How well do first-principles methods describe Gd2CoGa8 (P4/mmm)?

### Lattice constant c
| source | value | notes |
|---|---|---|
| PBE+U | 11.21 Å | calculated |
| measured | 11.099 Å | tetragonal Ho2CoGa8 type, powder XRD |

### Lattice constant a
| source | value | notes |
|---|---|---|
| PBE+U | 4.273 Å | calculated |
| measured | 4.259 Å | Ho2CoGa8 type |